crystal  symmetry  system  measured  functional  theoretical VBM–CBM gap [eV]
2H-molybdenum ditelluride  -  uniaxial strain ε = +2% along [0001]  unstrained MoTe2 (2H, P63/mmc): band gap 1.0 eV  HSE06 hybrid DFT  1.27
V2WMo  Fm-3m  at 1.5 GPa  -  v2-sregTM  0.00
KAlTe2  C2/c  -  -  r2SCAN+D3(BJ)  2.56
V2MoS5Te  P3m1  -  -  HSE06+D3(BJ)  0.00
Sr4PbTe3Se2  Cm  -  -  DSH  2.55
ZrTaGa  P4/nmm  -  -  HSE12s  0.00
CrFeB2  Amm2  -  -  HSE06 hybrid DFT  0.00
B2PAs  P-4m2  -  -  DFT (PBEsol)  0.91
InPS4  I-4  -  band gap 3.44 eV  DD-RSH-CAM  4.00
Cd3ZnTe4  P-43m  -  -  r2SCAN meta-GGA  1.27
ordered Cd0.75Zn0.25Se  R3m  at a pressure of 4 GPa  -  HSEsol  1.64
MgAs2  P21/m  -  -  HSEsol  0.00
FeCo2AlC  P4/mmm  (100) biaxial strain, ε = -2%  -  WC  0.00
HfTiNbPd  P4mm  -  -  HISS+SOC  0.00
MgZn3S3Se  R3m  -  -  HSE06 hybrid DFT  2.82
Mg4RhPd2Au  R-3m  uniaxial strain ε = -1% along [0001]  -  HSE06 hybrid DFT  0.00